Simulation summary

Compound	Symmetry	System	Functional	Remark	Highest phonon wavenumber at q = 0 (without LO–TO splitting) [1/cm]	measured
hexagonal-diamond germanium	P6$_3$/mmc, no. 194	-	PBEsol	without LO-TO splitting	286	highest zone-centre phonon 299 cm⁻¹ (4-layer polytype, powder, Raman)
Mg$_4$Zn$_3$O$_7$	R$\bar{3}$m, no. 166	-	rigid-ion Morse (force field)	without LO-TO splitting	722	-
Ru$_4$Ge$_3$C	R3, no. 146	+1.5% uniaxial strain along [0001]	PET-OMat-S (machine-learned potential)	without LO-TO splitting	534	-
Mg$_3$Pb$_3$S$_5$Se	P3m1, no. 156	-	PET-OMAD-S (machine-learned potential)	without LO-TO splitting	320	-
Co$_2$OS	P$\bar{6}$m2, no. 187	at 2.5 GPa	PBEsol	without LO-TO splitting	438	-
CuAl$_5$Se$_8$	F$\bar{4}$3m, no. 216	-	r²SCAN	without LO-TO splitting	391	-
L10 TiGa	P4/mmm	+2.4% uniaxial strain along [001], other dimensions held	PBEsol	without LO-TO splitting	255	-
YGaN$_2$	P3m1, no. 156	-	PBE	without LO-TO splitting	611	-
wurtzite indium(III) nitride	P6$_3$mc, no. 186	-1% biaxial strain in the (10-10) plane	PET-OMat-S (machine-learned potential)	without LO-TO splitting	548	InN (F-43m): highest zone-centre phonon 457 cm⁻¹ (film, Raman scattering)
GaAlAsSb	R3m	at 1 GPa	PBE	without LO-TO splitting	320	-
thorium monosilicide	P6$_3$/mmc, no. 194	+1.5% uniaxial strain along [0001]	PET-OMat-S (machine-learned potential)	without LO-TO splitting	254	-
rock-salt lithium bromide	-	+3.6% shear strain between [001] and [110]	PET-OMat-S (machine-learned potential)	without LO-TO splitting	144	LiBr (Fm-3m): highest zone-centre phonon 170 cm⁻¹ (film, far-infrared transmission)
KAgCl2	P-3m1	-	PBEsol	without LO-TO splitting	184	-
matlockite-type bismuthyl iodide	-	-	PBE+D3(BJ)	without LO-TO splitting	429	-
AlCu	Pm$\bar{3}$m, no. 221	on the lattice of TiCu	PBEsol	without LO-TO splitting	211	-
anatase hafnium dioxide	I4$_1$/amd, no. 141	-	PBEsol	without LO-TO splitting	659	HfO2 (P21/c): highest zone-centre phonon 773 cm⁻¹ (Raman scattering)